| Compound | Symmetry | System | lab value | Method | Remark | Result |
|---|---|---|---|---|---|---|
| Mo3Ag | P2/m, no. 10 | - | - | DFT-r2SCAN | - | density of states within about 0.2 eV of the Fermi level 0.728 states/eV per atom; mean Fermi velocity 4.014 10⁵ m/s |
| Heusler TiCo2Mn | Fm-3m, no. 225 | - | - | DFT (LDA) | - | density of states within about 0.2 eV of the Fermi level 0.579 states/eV per atom; mean Fermi velocity 2.634 10⁵ m/s; spin polarisation near the Fermi level 7.66 %; largest spin moment on one atom 2.767 μB |
| AuGaSeTe | R3m | - | - | DFT-PBEsol | - | density of states within about 0.2 eV of the Fermi level 0.189 states/eV per atom; mean Fermi velocity 3.982 10⁵ m/s |
| Heusler MnNi2Sb | Fm-3m, no. 225 | - | - | DFT-PBE | - | density of states within about 0.2 eV of the Fermi level 0.581 states/eV per atom; mean Fermi velocity 4.334 10⁵ m/s; spin polarisation near the Fermi level -10.80 %; largest spin moment on one atom 3.569 μB |
| Co2PtCu | Cm, no. 8 | - | - | DFT-PBEsol | - | density of states within about 0.2 eV of the Fermi level 1.115 states/eV per atom; mean Fermi velocity 2.593 10⁵ m/s; spin polarisation near the Fermi level -66.97 %; largest spin moment on one atom 1.766 μB |
| B2 WMo | Pm-3m | - | - | revTPSS | - | density of states within about 0.2 eV of the Fermi level 0.529 states/eV per atom |
| TiAu | Pm-3m, no. 221 | cell parameters taken from TiFe | unstrained TiAu (orthorhombic Pmma): ordered moment 0.15 μB (for Ti, neutron diffraction) | DFT-PBE | - | density of states within about 0.2 eV of the Fermi level 1.293 states/eV per atom; mean Fermi velocity 3.752 10⁵ m/s; largest spin moment on one atom 0.000 μB |
| NaLaPb2O6 | Amm2, no. 38 | - | - | DFT-r2SCAN | doubtful | density of states within about 0.2 eV of the Fermi level 0.024 states/eV per atom |
| Co | Fm-3m, no. 225 | - | Young's modulus 199.7 GPa (β (fcc), 298 K), C11 225 GPa (298 K); Co (P63/mmc): shear modulus 75 GPa | DFT-PBE | - | density of states within about 0.2 eV of the Fermi level 1.166 states/eV per atom; mean Fermi velocity 3.766 10⁵ m/s; spin polarisation near the Fermi level -73.69 %; shear modulus (Hill average) 104.6 GPa; Young's modulus (Hill average) 269.9 GPa; elastic constant C11 298.0 GPa |
| RuRhAgAl | F-43m, no. 216 | - | - | DFT-r2SCAN | - | density of states within about 0.2 eV of the Fermi level 1.104 states/eV per atom; mean Fermi velocity 3.111 10⁵ m/s |
| Cu3Ga | Pm-3m, no. 221 | - | - | DFT-r2SCAN | - | density of states within about 0.2 eV of the Fermi level 0.277 states/eV per atom; mean Fermi velocity 11.39 10⁵ m/s |
| Hf5CO4 | R-3m, no. 166 | cell parameters taken from Hf5CN4 | - | DFT-PBEsol | - | density of states within about 0.2 eV of the Fermi level 0.400 states/eV per atom |
| AlHg | P-6m2, no. 187 | - | - | PBE+D3 | doubtful: it relaxed to a cell whose proportions differ from the given one's by over 8% | density of states within about 0.2 eV of the Fermi level 0.376 states/eV per atom; mean Fermi velocity 13.08 10⁵ m/s |
| NiCu7 | Cmmm | at 16 GPa | - | revPBE | - | density of states within about 0.2 eV of the Fermi level 0.362 states/eV per atom |
| HfTiNb2N4 | P2/m, no. 10 | -0.75% equibiaxial strain in (001) | - | DFT-PBE | - | density of states within about 0.2 eV of the Fermi level 0.417 states/eV per atom; energy relative to the unstrained cell 1.821 meV/atom; mean in-plane stress, positive in tension -3.501 GPa |
| V2NbTa2C5 | Immm | +2.4% uniaxial strain along [010] | - | DFT-PBE | - | density of states within about 0.2 eV of the Fermi level 0.472 states/eV per atom; energy relative to the unstrained cell 10.61 meV/atom; uniaxial stress, positive in tension 13.59 GPa |